Crystal, Symmetry, expt., Functional, Result
GaSBr, Pmmn, -, rev-vdW-DF2, shear modulus (Hill average) 20.06 GPa; Young's modulus (Hill average) 48.44 GPa; Poisson's ratio (Hill average) 0.208
TaNb₃As₂Sb₂, Cm, -, PET-OMat-S (machine-learned potential), shear modulus (Hill average) 73.43 GPa; Young's modulus (Hill average) 188.5 GPa
HfZr4CN4, R3m, -, PET-MAD-S 1.6 (machine-learned potential), shear modulus (Hill average) 141.7 GPa; Young's modulus (Hill average) 346.4 GPa; elastic constant C11 391.3 GPa; elastic constant C12 107.8 GPa; elastic constant C13 130.2 GPa; elastic constant C33 353.1 GPa
α-Ga₂O₃, -, "Ga2O3 (C2/m): shear modulus 79.9 GPa (single crystal, resonant ultrasound spectroscopy); Ga2O3 (R-3c): Young's modulus 283.4 GPa (film, (0001) face, nanoindentation)", PET-MAD-S 1.6 (machine-learned potential), shear modulus (Hill average) 99.50 GPa; Young's modulus (Hill average) 259.7 GPa; elastic constant C11 395.9 GPa; elastic constant C12 176.9 GPa; elastic constant C13 125.1 GPa; elastic constant C33 361.6 GPa
2H-CuScO₂, P6₃/mmc, -, PBEsol, shear modulus (Hill average) 46.22 GPa; Young's modulus (Hill average) 125.6 GPa; elastic constant C33 390.3 GPa; elastic constant C44 18.80 GPa; transverse speed of sound in a polycrystal 3.161 km/s
Bi₂O₂Se, I4/mmm, Young's modulus 59.9 GPa, PET-OMAD-S (machine-learned potential), shear modulus (Hill average) 30.53 GPa; Young's modulus (Hill average) 81.70 GPa; elastic constant C11 181.4 GPa; elastic constant C12 63.18 GPa; elastic constant C13 34.91 GPa; elastic constant C33 139.9 GPa
CdSnAl₄O₈, C2/m, -, SevenNet-l3i5 (machine-learned potential), shear modulus (Hill average) 55.47 GPa; Young's modulus (Hill average) 149.8 GPa; Poisson's ratio (Hill average) 0.350; longitudinal speed of sound in a polycrystal 7.063 km/s; transverse speed of sound in a polycrystal 3.393 km/s; elastic Debye temperature 503.2 K
Cs₂CuPBr₆, P4/mmm, -, SevenNet-l3i5 (machine-learned potential), shear modulus (Hill average) 13.96 GPa; Young's modulus (Hill average) 34.82 GPa; elastic constant C11 55.11 GPa; elastic constant C12 15.99 GPa; elastic constant C13 11.80 GPa; elastic constant C33 28.64 GPa
wurtzite AlN, P6₃mc, "shear modulus 126 GPa (ceramic, hot-pressed), Young's modulus 340 GPa (98% AlN ceramic), Poisson's ratio 0.234 (ceramic, sample density 3.254 g/cm3), Knoop hardness 12 GPa (295 K), longitudinal speed of sound 11 km/s", MEAM (force field), shear modulus (Hill average) 70.19 GPa; Young's modulus (Hill average) 191.6 GPa; energy relative to the zinc blende structure -29.97 meV/atom; Poisson's ratio (Hill average) 0.365; Vickers hardness (empirical estimate) 10.60 GPa; longitudinal speed of sound in a polycrystal 10.06 km/s
V₄FeS₈, F4̄3m, -, SevenNet-0 (machine-learned potential), shear modulus (Hill average) 33.69 GPa; Young's modulus (Hill average) 87.68 GPa; elastic constant C11 117.3 GPa; elastic constant C12 51.68 GPa; elastic constant C44 34.29 GPa; Poisson's ratio (Hill average) 0.301
BAl2NP2, P3m1, -, PET-MAD-S 1.6+D3(BJ) (machine-learned potential), shear modulus (Hill average) 73.64 GPa; Young's modulus (Hill average) 183.7 GPa; elastic constant C11 210.9 GPa; elastic constant C12 37.94 GPa; elastic constant C13 77.82 GPa; elastic constant C33 319.2 GPa
TiCoCu, Imma, -, PET-OMat-S (machine-learned potential), shear modulus (Hill average) 61.21 GPa; Young's modulus (Hill average) 162.4 GPa; Poisson's ratio (Hill average) 0.327; longitudinal speed of sound in a polycrystal 5.699 km/s; transverse speed of sound in a polycrystal 2.890 km/s; elastic Debye temperature 411.6 K